First-principles data

We ran PBEsol on Mn₃Ta (No. 156) (remark: not the ground state; doubtful) and found that its lattice constant a is 4.695 Å and its lattice constant c is 7.732 Å.

We ran PBEsol on a carbon-on-phosphorus substitution (C(P)) in InK₂NaP₂ (No. 15) (1/8 substitution) and found that its substitution energy is 4.58 eV.

When the (100) facet of Ag₃PSe₄ (No. 31) (3.9 Å thick) is calculated with rVV10, the electron affinity is 4.27 eV.

We ran r²SCAN on Ba2Mg3Pt2 (C2/m) and found that its formation energy is -0.64 eV per atom.

When the (100) surface of Mg3SnSe4 (I-42m) (12.3 Å film) is calculated with HSEsol, the calculated band gap is 0.87 eV.

We ran r²SCAN on CoSiTi (No. 189) and found that its lattice constant a is 5.971 Å and its lattice constant c is 3.705 Å.

We ran PBEsol on a neutral lanthanum-on-yttrium antisite (La(Y)) in Ga₆LaY₂ (No. 162) (27 atoms per supercell, pure elements as reference) and found that its formation energy is 0.05 eV.

We ran HSE06 on Sb substituting for Ti in Ti3AlC (C2/m) (1 in 21) and found that its substitution energy is 4.14 eV.

When the neutral iodine self-interstitial (Iᵢ) in GeI₂ (No. 166) (calculated in a cell of 36 atoms) is calculated with DD-r2SCANH, the calculated widest gap near the Fermi level is 1.077 eV, the calculated gap between filled and empty levels is 0.988 eV, the net spin moment of the cell is 1 μB and the largest spin moment on one atom is 0.466 μB. In the lab, undoped GeI2 (P-3m1) shows a band gap of 2.59 eV (optical measurement).

When a neutral lanthanum-on-strontium antisite (La(Sr)) in Cu₉LaSr₂ (No. 12) (36 atoms per supercell, pure elements as reference) is calculated with r2SCAN+SOC (remark: doubtful: it includes the strain energy of another functional's geometry), the formation energy is -0.44 eV.

We ran HISS on a slab model of the (110) surface of GeMgO₃ (thickness t ≈ 8 Å) and found that its calculated band gap is 4.60 eV.

When the neutral germanium vacancy (V(Ge)) in Ge₂Rh₃ (No. 164) (in the germanium-rich limit, using a cell of 30 atoms) is calculated with HSE06 (remark: doubtful: it includes the strain energy of another functional's geometry), the formation energy is 3.93 eV.